Computed values

RuTiO$_4$(0 1 0) (space group Cmmm, orthorhombic), 13.3-Å-thick slab by DFT-PBE → mean distance to the closest neighbouring atom 1.922 Å, extent of the slab's atomic coordinates along the surface normal 12.66 Å, separation of the closest pair of atoms 1.812 Å
Hf3ZrO8 (space group I-42m), Si substituting for Hf (site 1 of 2), 1 in 6 by DFT-r2SCAN → computed widest DOS gap near the Fermi level E$_F$ 4.510 eV, computed E$_{LUMO}$ − E$_{HOMO}$ 4.510 eV
Al3GaN4 (space group Pm-3m), neutral Ga-on-Al antisite, 32-atom cell by HSE06@PBE → computed widest DOS gap near the Fermi level E$_F$ 3.089 eV, computed E$_{LUMO}$ − E$_{HOMO}$ 3.089 eV [experiment: Al3GaN4 (alloy, P63mc): band gap = 5.2 eV (film, doped, 295 K, photoluminescence)]
4H-Ag (space group P63/mmc), (0001) surface, 7.1 Å film by LDA (VWN) (remark: doubtful: it includes the strain energy of another functional's geometry) → surface formation energy 1.13 J m-2 [experiment: Ag (Fm-3m): mean surface energy = 1.14 J/m² (crystal-vapor)]
Cs2HF (space group R-3m) by PET-MAD-S 1.6 (machine-learned potential) → B$_0$ 15 GPa
TiOCl (titanium(III) oxychloride) (space group Pmmn, orthorhombic), nanosheet, 1-layer slab by r2SCAN+rVV10 → average DOS within approximately ±0.2 eV of the Fermi level 0.503 states/eV per atom
Ta$_2$O$_5$ (tantala) (space group Cmmm, orthorhombic), (1 1 0) facet, 7.4-Å-thick slab by DFT-PBE → surface formation energy 0.53 J m-2
L10-ordered GaMn by DFT (LDA) → average DOS within approximately ±0.2 eV of the Fermi level 0.499 states/eV per atom, mean Fermi speed 4.861 10⁵ m/s, near-E$_F$ spin polarization -28.05 %, maximum site-projected spin moment 2.247 μB
Al$_3$Ga$_4$As$_7$ (space group R3m, rhombohedral), neutral arsenic-site vacancy (VAs) (site 6 of 7), 56-atom supercell, referenced to the pure elements by DFT-r2SCAN → defect formation enthalpy ΔH$_f$ 4.32 eV
TaWSTe$_3$ (space group Pm, monoclinic) by DFT-PBE (remark: doubtful: it relaxed to a cell whose proportions differ from the given one's by over 8%) → atomic volume 27.4 Å³ per atom
AuAlGa (space group F-43m) by PET-MAD-S 1.6 (machine-learned potential) → longitudinal sound velocity v$_l$ (polycrystalline) 3.914 km/s, polycrystalline transverse sound velocity 1.770 km/s, Debye temperature from elastic constants 224.9 K
zincblende zinc(II) oxide by SevenNet-l3i5 (machine-learned potential) → heat of formation -1.43 eV/atom [experiment: ZnO (zincite, P63mc): formation enthalpy = -348 kJ/mol (298 K)]
A-type yttria, neutral interstitial yttrium (Y$_\text{i}$), Y-rich limit, 30-atom supercell by DFT-PBE (remark: doubtful: it includes the strain energy of another functional's geometry) → defect formation enthalpy ΔH$_f$ 6.56 eV
CoAgAs2 (space group P-3m1), (11-20) surface, 5.7 Å film by DFT (LDA) (remark: doubtful: it includes the strain energy of another functional's geometry) → surface formation energy 1.23 J m-2
CaSi$_2$ (calcium disilicide), (11-20)-oriented slab, around 10 angstroms thick, outermost calcium swapped out for lanthanum by DFT-PBE → mean distance to the closest neighbouring atom 2.622 Å, thickness between the outermost atoms 8.176 Å, shortest interatomic distance between a substituted site and the remainder of the film 3.154 Å
In$_3$P$_2$As (space group P-3m1, trigonal) by GFN1-xTB (tight binding) → G$_{Hill}$ 44.46 GPa, Hill-averaged Young's modulus 115.7 GPa, single-crystal elastic constant C11 157.3 GPa, single-crystal elastic constant C12 48.03 GPa, single-crystal elastic constant C13 84.19 GPa, single-crystal elastic constant C33 122.3 GPa
Al$_2$GaAs$_3$(1 0 0) (space group I-4m2, tetragonal), 6.0-Å-thick slab by DFT-PBEsol → valence band maximum below the vacuum level 5.26 eV
Sr4Se3S (space group Pm-3m), neutral S vacancy, 32-atom cell, from the pure elements by revPBE+D3(BJ) → defect formation enthalpy ΔH$_f$ 5.40 eV
WTaSi$_4$(1 0 0) (space group Cmmm, orthorhombic), 9.1-Å-thick slab by vdW-DF-C09 → computed energy gap 0.00 eV
Al$_2$CuNi (space group P4/mmm, tetragonal) by DFT-PBE → average DOS within approximately ±0.2 eV of the Fermi level 0.232 states/eV per atom, G$_{Hill}$ 61.05 GPa, Hill-averaged Young's modulus 159.5 GPa, single-crystal elastic constant C11 175.5 GPa, single-crystal elastic constant C12 119.9 GPa, single-crystal elastic constant C13 119.1 GPa
W2Mo2Te5SSe2 (space group Cm), neutral F interstitial, 24-atom cell, from the pure elements by PET-MAD-S 1.6 (machine-learned potential) (remark: doubtful: it includes the strain energy of another functional's geometry) → defect formation enthalpy ΔH$_f$ -1.70 eV
ZnPdMg$_2$(1 1 0) (space group P4/mmm, tetragonal), 9.1-Å-thick slab by DFT-PBE (remark: doubtful: it includes the strain energy of another functional's geometry) → surface formation energy 0.90 J m-2
NbCrN (space group P4/nmm) by DFT-PBE → atomic volume 11.2 Å³ per atom [experiment: volume = 11.36 Å³/atom (diffraction)]
RuO2 (space group Pa-3), (001) surface, 7.2 Å film by RPBE → WF 4.75 eV [experiment: RuO2 (P42/mnm): work function = 4.8 eV]